Computed values

## MgO4Zn3 in I-42m, +1.5% biaxial strain in the (100) plane, other dimensions held
PBE results
strain energy per atom: 4.098 meV per atom
average in-plane normal stress (+ tensile, − compressive): 3.721 GPa

## CoCrO6Sr3 in R-3c
PBE+U results
largest local magnetic moment (spin contribution): 2.940 μ_B

## Cl6TeTl2 in Fm-3m
SevenNet-0 (machine-learned potential) results
volume per atom: 31.1 Å³/atom
experimental value: volume = 28.68 Å³/atom (diffraction)

## MoSi4Ti2Zr in Pmm2
PBEsol results
volume per atom: 15.3 Å³/atom

## HfN2Zr in P4/mmm, -1.5% uniaxial strain along [110]
BLYP results
volume per atom: 12.3 Å³/atom

## Se4TaW in P-6m2, +1% uniaxial strain along [11-20]
PBE+D3(BJ) results
lattice parameter c: 12.68 Å
ρ_calc: 9.090 g/cm3
mean nearest-neighbor separation: 2.562 Å
distance from selenium to the closest atom in its first coordination shell: 2.546 Å
maximum first-shell Se–neighbour separation r_max: 2.586 Å
mean ε_trans: -0.185 %
experimental value: unstrained W0.50Ta0.50Se2 (alloy, CdCl2 type, R-3m): density = 8.999 g/cm³ (powder, X-ray density)

## GeSi2 in P3m1, -1% uniaxial strain along [0001]
GFN1-xTB (tight binding) results
effective mass of electrons: 0.32 mₑ

## fluorite-type AuGa2
LAK results
calculated band gap: 0.00 eV
experimental value: band gap = 0 eV (CaF2 type, a metal, no gap)

## Ge2Sc2Te5 in P-3m1
LDA results
effective mass of electrons: 0.49 mₑ

## GeSnN2 in R-3m
rVV10 results
volume per atom: 13.6 Å³/atom

## Br6SnZn in R-3
PBEsol results
volume per atom: 27.3 Å³/atom

## S3W in P4/nmm
PBE results
volume per atom: 32.6 Å³/atom

## HfPtS4 in P2/m, -1.2% biaxial strain in the (100) plane
PBE+D3(BJ) results
maximum first-shell S–neighbour separation r_max: 2.527 Å
strain along the (100) plane normal: 1.021 %

## CsCl-type LiAu in Pm-3m
PBE+D3(BJ) results
remark: without LO-TO splitting
ω_max(Γ): 367 cm^-1

## GaInNSb in Pmm2
PBE+D3(BJ) results
K0: 68 GPa

## Ga2SeTe2, sheet, on the lattice of Sb2SeTe2
PBEsol results
remark: doubtful
electronic DOS in a window of about ±0.2 eV centered on the Fermi energy: 0.650 states/eV per atom